Calculated properties

CaBiO3 in R3, at 15 GPa by r²SCAN -> calculated lowest direct band-gap energy E_dir 2.878 eV
vacancy-ordered double perovskite Cs2ZrBr6 by SCAN -> calculated lowest direct band-gap energy E_dir 3.179 eV; vs experimental value: Cs2ZrBr6 (Fm-3m): optical gap = 3.76 eV (nanostructure, UV-visible absorption onset)
Pb2CdS2Se in P-3m1 by LDA (VWN) -> calculated lowest direct band-gap energy E_dir 0.663 eV
CdHg2ZnTe4 in P-4m2, (110)-plane biaxial strain: +1% by HSE -> calculated lowest direct band-gap energy E_dir 0.677 eV, strain energy per atom 0.982 meV/atom, average of the two in-plane principal stresses (tension taken as positive) 0.463 GPa